Simulation summary

ramsdellite TiO2 (Pnma) (+3% uniaxial strain along [010]) was studied in GFN1-xTB (tight binding), where its volume per atom equals 10.0 Å³ per atom. When unstrained TiO2 (Pnma) is measured, the volume is 11.43 Å³/atom (diffraction).
Hf2ZrSn2Te10 (P-3m1, trigonal) was studied in r²SCAN+D3(BJ), where its volume per atom equals 31.7 Å³ per atom.
AuCuIn2Pb4 (P3m1, trigonal) was studied in BLYP, where its calculated VBM–CBM gap equals 0.00 eV.
Within LDA, TiCoPtAl (P4222, tetragonal) is found to have a N(E) within ~0.4 eV of EF of 0.929 states/eV per atom.